Simulation summary

the Hubbard-I limit (on PBEsol, with multiplets scaled to measurement) predicts that YbP₂O₄Cl [#74] has a valency of the lanthanide ion within Hubbard-I of 3 and a valence-band-to-4f charge-transfer energy of 3.1 eV.
the Hubbard-I limit (on PBEsol, with multiplets scaled to measurement) predicts that Sr₂YbTaO₆ [#14] has a valency of the lanthanide ion within Hubbard-I of 3 and a valence-band-to-4f charge-transfer energy of 4.2 eV.